Computed values

Q: What does DFT-r2SCAN give for gallium aluminum antimonide (Ga$_{4}$AlSb$_{5}$) (Cm)?
A: The lattice constant a is 7.531 Å, the lattice parameter b is 4.348 Å, the c is 17.89 Å, the density is 5.237 g/cm^3, the mean NN distance is 2.658 Å and the cell angle beta (conventional cell) is 98.06 degrees.

Task: estimate the r²SCAN+D3(BJ) result for S (sulfur) (C2/c).
Answer: lattice constant a 19.21 Å, lattice parameter b 9.461 Å, c 8.788 Å, density 2.171 g/cm^3, mean NN distance 2.048 Å and cell angle beta (conventional cell) 100.8 degrees
When S (S8 molecular solid, Fddd) is measured, the density is 2.07 g/cm³ (298 K).

Task: estimate the DFT-PBEsol result for Li$_{2}$GeTe$_{3}$ (Cm) (Imm2 atomic arrangement).
Answer: lattice constant a 7.692 Å, lattice parameter b 13.01 Å, c 4.256 Å, density 4.394 g/cm^3 and mean NN distance 2.613 Å

Task: estimate the DFT-r2SCAN result for YMnNi4 (F-43m).
Answer: lattice constant a 6.890 Å, density 7.687 g/cm^3 and mean NN distance 2.560 Å
Measurements on it find a = 6.972 Å (polycrystal, Debye-Scherrer X-ray diffraction).

Task: estimate the DFT-r2SCAN result for the Cr-Ir compound Cr$_{2}$Ir (Cmcm) (under biaxial strain of +1.5% in the (001) plane).
Answer: lattice constant a 2.709 Å, lattice parameter b 13.97 Å, c 4.041 Å, density 12.87 g/cm^3, mean NN distance 2.503 Å and shortest Cr–neighbor distance in the first coordination shell 2.451 Å

Task: estimate the DFT-r2SCAN result for rhombohedral boron subnitride B$_{13}$N$_{2}$.
Answer: lattice constant a 5.482 Å, c 12.38 Å, density 2.605 g/cm^3 and mean NN distance 1.598 Å
In experiments on it, a = 5.446, c = 12.265 Å (297 K, diffraction) and the density is 2.666 g/cm³.

Q: What does DFT-PBEsol give for the Mn-Pd-Cu-Ni compound MnPd$_{4}$Cu$_{3}$Ni (Fmm2)?
A: The lattice constant a is 3.767 Å, the lattice parameter b is 11.13 Å, the c is 11.08 Å, the density is 10.44 g/cm^3, the mean NN distance is 2.547 Å and the shortest Pd–neighbor distance in the first coordination shell is 2.518 Å.

Task: estimate the DFT-r2SCAN result for Na$_{2}$Sc$_{2}$As$_{2}$O (I4/mmm) (uniaxial strain ∥ [001]: +2.4%).
Answer: lattice constant a 4.289 Å, c 15.48 Å, density 3.518 g/cm^3, mean NN distance 2.525 Å, shortest Sc–neighbor distance in the first coordination shell 2.144 Å and d$_{max}$ from Sc to its first coordination shell 2.144 Å